{"compound": "titanium boride (Ti2B)", "space_group": "#12", "method": "hybrid DFT (HSE06)", "volume [Å³ per atom]": 12.8}
{"compound": "Ni-Cu-Ag-Zn compound NiCu3Ag3Zn", "space_group": "#38", "method": "DFT (PBEsol)", "volume [Å³ per atom]": 13.5}
{"compound": "InK4Br2Cl3", "space_group": "#12", "method": "PET-OMAD-S (machine-learned potential)", "volume [Å³ per atom]": 32.3}
{"compound": "yttrium scandium oxide (Y7ScO12)", "space_group": "#6", "method": "MACE-MPA-0 (machine-learned potential)", "volume [Å³ per atom]": 13.0}
{"compound": "magnesium lanthanum manganese oxide (MgLa2MnO6)", "space_group": "#148", "method": "hybrid DFT (HSE06)", "volume [Å³ per atom]": 11.6}
{"compound": "ilmenite-type magnesium titanate", "method": "MACE-MPA-0 (machine-learned potential)", "volume [Å³ per atom]": 10.6, "expt.": "volume = 10.26 Å³/atom (diffraction)"}
{"compound": "Zr4Se3S", "space_group": "#107", "method": "GFN1-xTB (tight binding)", "remark": "doubtful: it relaxed to a cell whose proportions differ from the given one's by over 8%", "volume [Å³ per atom]": 21.5}
{"compound": "magnesium titanium nitride (MgTiN2)", "space_group": "#166", "method": "MACE-MPA-0 (machine-learned potential)", "volume [Å³ per atom]": 9.9}
{"compound": "Sn4Te3S", "space_group": "Cmc21", "method": "rev-vdW-DF2", "volume [Å³ per atom]": 30.6}
{"compound": "Cd2MgS2Se", "space_group": "#8", "method": "DFT (PBEsol)", "volume [Å³ per atom]": 25.2}
{"compound": "gold antimonide (AuSb)", "space_group": "#166", "method": "DFT (r2SCAN)", "volume [Å³ per atom]": 23.5}
{"compound": "Mn-Fe-Ni compound MnFe5Ni", "space_group": "#107", "method": "DFT (PBEsol)", "remark": "doubtful", "volume [Å³ per atom]": 10.7}
{"compound": "V3N5", "space_group": "Cmcm", "method": "DFT (r2SCAN)", "volume [Å³ per atom]": 10.5}
{"compound": "NiZnAs", "space_group": "P4/nmm", "method": "DFT (PBEsol)", "volume [Å³ per atom]": 14.1}
{"compound": "Pt-Ag-Bi compound PtAgBi2", "space_group": "#164", "method": "DFT (r2SCAN)", "volume [Å³ per atom]": 24.5}
{"compound": "FeRh2S4", "space_group": "Fd-3m", "method": "optB88-vdW", "volume [Å³ per atom]": 16.4}